Calculated properties

Task: estimate the r²SCAN result for the (001) face of CN$_{2}$Zr$_{3}$ (#139) (film thickness 20.8 Å).
Answer: WF 2.2 eV

Q: What does PBE give for the (100) face of lithium copper phosphide LiCu$_{2}$P$_{2}$ (#139) (film thickness 3.9 Å)?
A: The WF is 4.3 eV.

Q: What does PBEsol give for the (111) face of manganese germanide Mn$_{3}$Ge (#221) (film thickness 6.2 Å)?
A: The WF is 4.8 eV.

Q: What does r²SCAN give for the (111) surface of Ru (Fm-3m) (17.6 Å film)?
A: The WF is 5.0 eV.
As measured, Ru (P63/mmc) has a work function of 4.6 eV (metallic Ru on electrode surface).

Task: estimate the PBEsol+D3 result for a sheet of InAlSe2Te (Cm) (1 layer) (remark: doubtful).
Answer: WF 5.2 eV

Q: What does PBEsol give for the (11$\bar{2}$0) face of nickel monoaluminide (NiAl) (#166) (film thickness 6.8 Å)?
A: The WF is 4.4 eV.
Experimentally, NiAl (CsCl structure (B2), Pm-3m) has a work function of 4.81 eV ((110) face, photoemission low-energy cutoff).

Task: estimate the PBEsol result for the (100) face of intermetallic RuPb$_{2}$ (#136) (film thickness 6.7 Å).
Answer: WF 4.0 eV

Q: What does PBE give for the (110) face of silver cadmium antimonide AgCdSb (#216) (film thickness 11.6 Å)?
A: The WF is 4.5 eV.